Calculated properties

[SevenNet-l3i5 (machine-learned potential)] cubic SrTiO3 (Pm-3m), -2.4% biaxial strain in the (111) plane: volume = 11.9 Å³/atom [measured: unstrained SrTiO3 (Pm-3m): volume = 11.91 Å³/atom (diffraction)]
[HSE06] Be1 Cd3 S1 Te3 (R3m, #160) (remark: doubtful: it includes the strain energy of another functional's geometry): formation energy = -0.58 eV/atom
[r2SCAN] Ni3AuSn2 (P3m1): volume = 16.6 Å³/atom
[r2SCAN] vanadium(II) selenide (Pnma, #62): density of states within about 0.4 eV of the Fermi level = 0.771 states/eV per atom
[PBEsol] VSnO4 (I41md), spins parallel: volume = 11.0 Å³/atom
[BEEF-vdW] TaWV2S8 (Pmm2), spins alternating (010) planes: magnetic moment = 0.15 μB/atom
[PET-OMat-S+D3(BJ) (machine-learned potential)] C4 Cl6 Ge2 O4 Ru1 (P2_1/c, #14): volume = 22.1 Å³/atom [measured: volume = 22.58 Å³/atom (diffraction)]
[r2SCAN+D3(BJ)] C5H4N2O3S2 (P-1, #2): volume = 10.8 Å³/atom [measured: volume = 11.38 Å³/atom (293 K, diffraction)]
[r2SCAN] Cs1 F1 Mn4 O5 (P-4m2, #115): magnetic moment = 0.00 μB/atom
[r2SCAN] Ge2 Se1 Sn2 Te3 (Cm, #8): volume = 29.6 Å³/atom
[HSE03] C1 N2 O3 Ti12 (Cmm2, #35), at 7.5 GPa: density of states within about 0.4 eV of the Fermi level = 0.406 states/eV per atom
[PET-OMAD-S (machine-learned potential)] tetraindium triselenide (R-3m, #166): bulk modulus = 50 GPa